tetragonal La3N6V2 (I4/mmm) was studied in r2SCAN, where its magnetization M equals 0.00 Bohr magnetons per atom.
NaLiSiO3 (Cc) was studied in HSE06, where its theoretical VBM–CBM gap equals 6.35 eV.
tetragonal Al4Pt3Sr (P4/mmm) (spin-restricted) was studied in r2SCAN, where its heat of formation equals -1.02 eV/atom.
Within r2SCAN, tetragonal Al2NiOs (I4/mmm) is found to have a −ΔE for reaction with Mg(s) of 0.14 eV/atom.
CsTi2O3N (P-1) was studied in r2SCAN+rVV10, where its compression modulus equals 86 GPa.
Within r2SCAN, ThNi8Si4B (I4/mcm) is found to have a heat of formation of -0.59 eV/atom.
Within PBE, Zr6Os7Si5 (P-62m) is found to have a D_calc of 11.36 g/cm^3, a decomposition energy (negative if stable) of 38 meV/atom, a cohesion energy of 7.34 eV/atom and a density of states at the Fermi level of 0.52 per eV per atom.
Within r2SCAN+rVV10, LiY2CuTe4 (R3m) is found to have a magnetization M of 0.00 Bohr magnetons per atom.
RbScO2 (P-6m2) was studied in HSE06, where its volume per atom equals 14.5 A^3/atom. In experiments on RbScO2 (P63/mmc), the volume is 14.63 Å³/atom (diffraction).
monoclinic AlKNi2O6 (Cm) was studied in HSE06, where its theoretical smallest direct gap equals 3.45 eV.
Within r2SCAN+rVV10, orthorhombic copper sesquioxide (Fdd2) is found to have a magnetization M of 0.00 Bohr magnetons per atom.
Within r2SCAN, monoclinic BCCe (C2/m) is found to have a D_calc of 6.26 g/cm^3, a cohesion energy of 6.41 eV/atom and a density of states at the Fermi level of 0.70 per eV per atom.
Heusler Fe2SnTi (Fm-3m) (spin-restricted) was studied in r2SCAN, where its D_calc equals 8.60 g/cm^3 and its cohesion energy equals 4.39 eV/atom.
monoclinic caesium triborate (Cc) was studied in G₀W₀@r2SCAN, where its offset of the lowest direct bandgap above the fundamental bandgap in one-shot GW before excitonic corrections equals 0.16 eV.
SrRu2Si2 (I4/mmm) was studied in r2SCAN, where its heat of formation equals -0.74 eV/atom.
Within PBE, MnCo2PdN (P4/mmm) is found to have a volume per atom of 11.3 A^3/atom.
BaAgFe4O8 (C2/m) was studied in r2SCAN+U, where its volume per atom equals 13.7 A^3/atom.
tetragonal Ni2Si2Y (I4/mmm) was studied in r2SCAN+rVV10, where its D_calc equals 5.94 g/cm^3, its cohesion energy equals 5.64 eV/atom and its density of states at the Fermi level equals 0.584 per eV per atom.
tetragonal GaMnZn (I4mm) was studied in r2SCAN, where its volume per atom equals 14.6 A^3/atom.
cubic Al3Ca (Pm-3m) (spin-restricted) was studied in r2SCAN, where its volume per atom equals 19.6 A^3/atom.
Within r2SCAN, harmonic, tetragonal ordered Na0.25Li0.75Cl (I-42m) is found to have a min ω_opt(Γ) (r2SCAN, < 0 if imaginary) of 90 cm-1, a highest Γ-point phonon frequency without LO-TO splitting (r2SCAN) of 375 cm-1, a DFT (r2SCAN) frequency of the lowest-lying period-doubling lattice mode (imaginary taken as negative) of 48 cm-1, a most negative vibrational frequency with the r2SCAN meta-GGA (0 if all frequencies are real) of 0 cm-1, an upper limit of the r2SCAN phonon spectrum of 415 cm-1 and a centre of gravity of the r²SCAN vibrational density of states of 208 cm-1.
Within PBE, orthorhombic mercuric bromoiodide (Cmc2_1) is found to have a magnetization M of 0.00 Bohr magnetons per atom.
cubic AgBiLi2 (F-43m) was studied in the RPA on formation and cohesion (on PBEsol's orbitals), where its E_coh (RPA) equals 2.44 eV/atom and its formation energy E_f at the RPA level equals -0.40 eV/atom.
AgScSe2 (R-3m) was studied in r2SCAN, where its volume per atom equals 22.9 A^3/atom.